Calculated properties

GGA-PBE predicts that Ni₃Pt₂Fe₂ (space group I4/mmm) has a cell parameter a of 2.668 angstrom, a c-axis length of 25.04 angstrom, a volumetric mass density of 12.63 g/cm³ and a ⟨d_NN⟩ of 2.562 angstrom.
When GaN (P63mc) is measured, the volume is 11.52 Å³/atom (diffraction). MACE-MPA-0 (machine-learned potential) predicts that GaN (space group R-3m) has an atomic volume of 12.5 Å³ per atom.
As measured, AgGaS2 (I-42d) has a volume of 21.30 Å³/atom (diffraction). PET-OMAD-S (machine-learned potential) predicts that AgGaS2 (space group P-4m2) has an atomic volume of 20.9 Å³ per atom.
MACE-MPA-0 (machine-learned potential) gives ScLaO₃ (space group P3m1) a formation energy of -3.46 eV per atom.
When unstrained VBiO4 (Pbcn) is measured, the volume is 13.44 Å³/atom (diffraction). r2SCAN meta-GGA predicts that VBiO₄ (space group P4/nbm) (+2.4% uniaxial deformation along [100]) has an atomic volume of 12.7 Å³ per atom.
GGA-PBEsol gives GeSi2N4 (space group Pm) (at 4.5 GPa) a calculated minimum direct energy gap of 3.963 eV.
GGA-PBE predicts that Li2H2SbCl (space group Pm) has a shortest Sb–X distance (X in the first shell) of 1.719 angstrom and a first-shell Sb bond distance (max.) of 1.719 angstrom.
SevenNet-0 (machine-learned potential) predicts that TlCsF₃ (space group Pm-3m) has a modulus of rigidity (Hill average) of 15.75 GPa, a VRH Young's modulus of 41.61 GPa, an elastic stiffness constant C11 of 67.97 GPa, an elastic stiffness constant C12 of 24.02 GPa, an elastic stiffness constant C44 of 12.58 GPa and a ν_VRH of 0.321.
GGA-PBEsol gives InGaAl4N6 (space group P3m1) (at 2.5 GPa) a directional harmonic mean hole mass ⟨1/m_h*⟩⁻¹ of 0.769 m₀.
GGA-PBEsol predicts that Mo₂LiO₄ (space group Fd-3m) has a D(E) averaged from about 0.4 eV below to about 0.4 eV above E_F of 0.466 states/eV per atom.
GGA-PBEsol predicts that Mg4Ga2O7 (space group P63/mmc) (at 4 GPa) has a calculated energy band gap of 2.69 eV.
r2SCAN meta-GGA predicts that ZrHfN (space group Cmmm) (-1% uniaxial deformation along [010]) has a D(E) averaged from about 0.2 eV below to about 0.2 eV above E_F of 0.409 states/eV per atom, a strain energy per atom of 1.493 meV per atom and a σ_uniaxial (tensile > 0) of -3.114 GPa.
PET-OMAD-S+D3(BJ) (machine-learned potential) gives CdPSe3 (space group R-3) (+2% biaxial strain in the (0001) plane) a strain energy per atom of 5.350 meV per atom and a direction-averaged in-plane stress σ_ip (positive for tension) of 1.875 GPa.
r2SCAN meta-GGA gives Y2TaAsO8 (space group Cm) (-3% biaxial strain in the (100) plane, other dimensions held) an electron effective mass of 1.54 m₀.
When HgTe (coloradoite, F-43m) is measured, the density is 8.09 g/cm³ (given as specific gravity of mineral). GGA-PBEsol predicts that wurtzite HgTe has a cell parameter a of 4.603 angstrom, a c-axis length of 7.553 angstrom, a volumetric mass density of 7.866 g/cm³ and a ⟨d_NN⟩ of 2.821 angstrom.
r2SCAN meta-GGA predicts that a 2D sheet of GeSe has an ionisation energy of 4.31 eV.
MACE-MPA-0 (machine-learned potential) gives Co₂MgO₄ (space group Fd-3m) an atomic volume of 10.0 Å³ per atom.
GGA-PBE gives Zn₂SrGe₂ (space group I4/mmm) (-2% biaxial strain parallel to (001)) a D(E) averaged from about 0.2 eV below to about 0.2 eV above E_F of 0.320 states/eV per atom, a strain energy per atom of 4.934 meV per atom and a direction-averaged in-plane stress σ_ip (positive for tension) of -1.771 GPa.
MS2 gives a 2D sheet of Zr₂Se₃S (biaxially strained in plane by -1.5%) an ionisation energy of 5.88 eV.
GGA-PBEsol gives AlSc₃N₄ (space group Cmmm) ((001) biaxial strain, ε_∥ = +1.6%, ε_⊥ = 0) (remark: doubtful: the gap is so narrow that the bands may be inverted) an electron effective mass of 0.18 m₀.
r2SCAN+rVV10 gives FeZn13 (space group C2/m) (+1.5% biaxial strain in the (001) plane) a D(E) averaged from about 0.4 eV below to about 0.4 eV above E_F of 0.282 states/eV per atom.
Experimentally, Ni (Fm-3m) has a saturation moment per atom of 0.605 μB (absolute saturation). r2SCAN+rVV10 predicts that Ni (space group I4/mmm) has a net spin moment of 0.67 μB/atom.
HSE06@PBE gives a 2D sheet of MoO₃ an ionisation energy of 9.60 eV.
GGA-PBEsol predicts that InAu₂Ag (space group F-43m) has a cell parameter a of 6.589 angstrom, a volumetric mass density of 14.32 g/cm³ and a ⟨d_NN⟩ of 2.853 angstrom.
WC gives BiIn₂Au₃ (space group C2/m) an atomic volume of 21.9 Å³ per atom.
r2SCAN meta-GGA gives a 2D sheet of TiWSe₃Te a D(E) averaged from about 0.2 eV below to about 0.2 eV above E_F of 0.435 states/eV per atom.
GGA-PBEsol gives In3Ag5O4 (space group Cmmm) (remark: doubtful: it includes the strain energy of another functional's geometry) a formation energy of -0.45 eV per atom.
DFT-LDA predicts that Al₆CuNi (space group P-6m2) (P = 12 GPa) has a relative change in volume ΔV/V_0 of -9.049 %.
GGA-PBEsol gives Sn3Bi2 (space group Pn-3m) a cell parameter a of 7.205 angstrom, a volumetric mass density of 6.873 g/cm³, a ⟨d_NN⟩ of 3.120 angstrom, a shortest Bi–X distance (X in the first shell) of 3.120 angstrom and a first-shell Bi bond distance (max.) of 3.120 angstrom.
SCAN gives Hf3Zr2N5 (space group C2/m) a calculated energy band gap of 0.00 eV.
GGA-PBE gives PdNi (space group P-3m1) (-0.5% uniaxial deformation along [11-20]) a net spin moment of 0.47 μB/atom.
BLYP predicts that AlYN₂ (space group I4₁/amd) has a calculated energy band gap of 1.37 eV.